{"formula": "BiCd2VO6", "sg": "Cmc2_1", "xc": "HSE06", "calculated Eg (direct) [eV]": 3.55, "experiment": "band gap 2.78 eV (powder, 295 K, diffuse reflectance)"}
{"formula": "NaAuSe", "sg": "Fddd", "xc": "HSE06", "calculated Eg (direct) [eV]": 3.06}
{"formula": "Li2Tl(CN)3", "sg": "Cm", "xc": "r2SCAN", "calculated Eg (direct) [eV]": 3.75}
{"formula": "CuGaTeI", "sg": "P3m1", "xc": "r2SCAN+rVV10", "calculated Eg (direct) [eV]": 0.36}
{"formula": "SiCl4", "sg": "P2_1/c", "xc": "r2SCAN+D4", "calculated Eg (direct) [eV]": 6.36}
{"formula": "ZnHfF6", "sg": "R-3", "xc": "HSE06", "calculated Eg (direct) [eV]": 9.17}
{"formula": "NiPtS2", "sg": "Pmmm", "xc": "HSE06", "calculated Eg (direct) [eV]": 1.14}
{"formula": "Tb2SnS5", "sg": "Pbam", "xc": "HSE06", "remark": "4f levels left out", "calculated Eg (direct) [eV]": 0.99}